Calculated properties

asymmetric Σ27 35.4° (1 -4 1)/(-11 -4 5) GB in CsCl-type RuAl with Al on Ru sites, lowest arrangement found, 3.53 antisite atoms per nm²; RPBE (remark: not checked against measurements); segregation energy from a substitutional site in bulk RuAl (negative if bound) (mean per antisite atom) -0.96 eV
bilayer of MoSSe (S-Mo-Se from the bottom) on MoSSe (Se-Mo-S from the bottom) in AbA AbA stacking, sites lettered from the bottom, anions in capitals; HSE06-D3(BJ) on r2SCAN+rVV10 geometries (remark: not checked against measurements; sensitive to the layer spacing, which this method didn't relax); energy relative to AbA BcB stacking 127.06 meV per unit cell
gas-phase dissociative ionization e⁻ + MoO2Cl(OtBu) → MoOCl(OtBu) + O⁺ + 2 e⁻; r2SCAN-D4//ωB97X-D3(BJ) (remark: not checked against measurements); thermochemical threshold energy at 0 K 20.36 eV
amorphous In-Ga-Zn oxide (In:Ga:Zn = 5:1:3), O atom (neighbours In at 2.10 Å (which has 4 O), In at 2.10 Å (5 O), Zn at 2.12 Å (4 O), In at 2.18 Å (5 O); 2.77 Å from the defect) at an O vacancy (charge +1; the missing O was bonded to 4 In; nearest metals In at 1.9 Å, In at 2.1 Å, In at 2.1 Å, In at 2.5 Å and Zn at 3.2 Å); LAK on r2SCAN geometries (remark: not checked against measurements; a learned potential made the glass; the structure isn't a minimum in HSE06; it may ionize in a larger cell; this form is never the stable one in HSE06); isotropic ¹⁷O hyperfine coupling -63.8 MHz; principal ¹⁷O hyperfine value (smallest in size) -54.4 MHz; principal ¹⁷O hyperfine value (middle in size) -54.5 MHz; principal ¹⁷O hyperfine value (largest in size) -82.6 MHz
pristine Co(0001), Cl atom (in Cl3Mo; bonded to Mo) of the adsorbed product of the step MoCl4* → MoCl3* + Cl* (earlier: MoCl5 dissociates at its bond to Cl), coverage 1.19 per nm²; PBEsol ΔSCF on r2SCAN+rVV10 geometries (remark: its lab check passed, but had no case like this; the product may have lower forms); core-level Cl 2p3/2 binding energy (from the Fermi level, calibrated to one measured line) 198.44 eV
substitutional N on the O site in amorphous In-Zn-O (In:Zn = 1:1), at an O site originally bonded to In at 2.08 Å, In at 2.09 Å, In at 2.26 Å, In at 2.33 Å, Fermi level at the conduction band minimum, against ½N2 and ½O2; DFT-HSE06 (remark: a learned potential made the glass; not checked against measurements, and a related check on crystals missed; one site in one model; includes a lasting rearrangement of the glass); formation energy (charge -1) 4.52 eV
gaseous MoF2Cl, name: chlorodifluoromolybdenum; ωB97M-V//ωB97X-D3(BJ); change in the cation's energy on relaxing from the neutral's geometry -0.44 eV; change in the anion's energy on relaxing from the neutral's geometry -0.42 eV
Ni23B6 [Fm-3m]; rev-vdW-DF2; volume 10 Å³/atom; vs observed: volume 10.74 Å³/atom (diffraction)
pristine Ru(0001), surface Ru atom (bonded to 9 Ru, and to C of the adsorbate; 0.2 Å above the adsorbate-free surface's top heavy atom) beside intact adsorbed 1,3-dimethylimidazol-2-ylidene, coverage 0.99 per nm²; r2SCAN on r2SCAN+rVV10 geometries; Bader charge of Ru (ground state) 0.08 e; Bader charge of Ru (with the core hole, counting its charge) -0.20 e
gas-phase dissociative electron attachment e⁻ + AcOtBu → OtBu⁻ + CH3CO, parent molecule: tert-butyl acetate; PBE0-D3(BJ)//ωB97X-D3(BJ) (remark: not checked against measurements); thermochemical threshold energy at 0 K 2.42 eV
amorphous ternary oxide containing indium and zinc in a mole ratio of 1 to 3, O atom (bonded to 1 In and 3 Zn; 3.51 Å from the defect) at interstitial H (charge -1; as H on metal; nearest metals Zn at 1.7 Å, Zn at 1.7 Å, Zn at 2.9 Å, In at 2.9 Å and Zn at 3.1 Å); LAK on r2SCAN geometries (remark: such values missed their lab check; a learned potential made the glass; usually not the lowest form at this charge); quadrupole coupling C_Q of ¹⁷O 3.17 MHz
the reaction Al(acac)(CH3)* → Al(CH3)* + acac* on Mo(321), acac: acetylacetonate; r2SCAN+rVV10//rev-vdW-DF2 (remark: the same calculation in rev-vdW-DF2 missed its lab check); activation barrier from the adsorbed reactant 1.18 eV